Computed values

[vdW-DF] monoclinic AgAuSe2 (C2/m) (remark: doubtful: it relaxed to a cell whose proportions differ from the given one's by over 8%): volume = 26.6 Å3/atom
[PBEsol] trigonal BaSr2As2 (P-3m1): volume = 35.1 Å3/atom
[LDA] monoclinic InAlO3 (P2_1/m): volume = 12.2 Å3/atom
[r²SCAN] YSc2GaO (P4/mmm): volume = 17.8 Å3/atom
[PET-MAD-S 1.6+D3(BJ) (machine-learned potential)] 1T-SnSe2 (P-3m1), at 4 GPa: volume = 23.8 Å3/atom; vs experiment: SnSe2 (P-3m1) at ambient pressure: volume 25.64 Å³/atom (diffraction)
[rev-vdW-DF2] monoclinic BaHfS3 (C2/m): volume = 25.3 Å3/atom
[HSE06] orthorhombic Ti5Ga (Cmmm): volume = 16.6 Å3/atom
[vdW-DF3-opt1] RbBC (P63/mmc): volume = 12.6 Å3/atom